First-principles data

Task: estimate the HSE06 result for orthorhombic intermetallic Rh2Pt (Immm, orthorhombic) (remark: without LO-TO splitting).
Answer: highest phonon wavenumber at q = 0 (without LO–TO splitting) 187 cm-1

Task: estimate the r2SCAN+rVV10 result for orthorhombic intermetallic Nb4Ni (Fmmm, orthorhombic).
Answer: DOS near E_F (about ±0.2 eV) 0.968 states/eV per atom

Q: What does HSE06 give for monoclinic ordered Ga0.25Al0.75N (Cm, monoclinic) (ε_biax = -0.5% in the (001) plane)?
A: The theoretical E_gap is 5.0 eV.
Experiment gives Ga0.25Al0.75N (alloy, P63mc) a band gap of 5.2 eV (film, doped, 295 K, photoluminescence).

Q: What does LDA give for rhombohedral lithium strontium antimonide Li4SrSb2 (R-3m, rhombohedral)?
A: The theoretical E_gap is 0.6 eV.

Task: estimate the PET-MAD-S 1.6 (machine-learned potential) result for rhombohedral Cd4Zn3S5Te2 (R3m, rhombohedral) (3 GPa).
Answer: lowest zone-centre optic mode frequency (negative when imaginary) 14.23 cm-1

Task: estimate the HSE06 result for rhombohedral scandium zirconium phosphide ScZrP2 (R-3m, rhombohedral).
Answer: formation energy -1.6 eV per atom

Task: estimate the PBEsol result for cubic intermetallic Ta5Mo3 (Im-3m, cubic).
Answer: theoretical E_gap 0.0 eV

Task: estimate the PBEsol result for tetragonal intermetallic MgZrZn (P4/nmm, tetragonal).
Answer: DOS near E_F (about ±0.4 eV) 0.560 states/eV per atom

Task: estimate the Stillinger-Weber (force field) result for monoclinic Cd2Hg2SSe3 (Pm, monoclinic).
Answer: atomic volume 27 Å^3/atom

Task: estimate the PBEsol result for Mg4ZnSe5 (R3m) (+3% uniaxial strain along [1-100]).
Answer: ΔE vs. the undeformed cell 3.451 meV/atom and σ_uniaxial (tensile > 0) 1.489 GPa

Task: estimate the r2SCAN+SOC result for LiCdAlS3 (Cm).
Answer: atomic volume 21 Å^3/atom

Q: What does HSE06 give for Sc3AsS2 (Immm)?
A: The DOS near E_F (about ±0.2 eV) is 0.363 states/eV per atom, the Voigt–Reuss–Hill shear modulus is 65.41 GPa, the VRH Young's modulus is 161.6 GPa, the VRH Poisson's ratio is 0.235, the longitudinal sound velocity v_l (polycrystalline) is 6.780 km/s and the polycrystalline transverse sound velocity is 3.990 km/s.